Computed values

HSE06+D3 run on ordered SnS0.4Se1.6 (C2/m), 2D sheet, 1-layer finished: calculated E_gap = 1.64 eV [experiment: bulk SnS0.4Se1.6 (alloy, P-3m1): band gap = 1.41 eV (300 K, piezoreflectance)]
hybrid DFT (HSE06) run on Fe3RuY2(10-10) (P6_3/mmc), slab thickness = 4.4 Å finished: calculated E_gap = 0.00 eV
WC run on Ni2Mo(001) (Cmcm), slab thickness = 4.2 Å finished: calculated E_gap = 0.00 eV
HSEsol+SOC run on Rh2Sn (Pnma) finished: calculated E_gap = 0.00 eV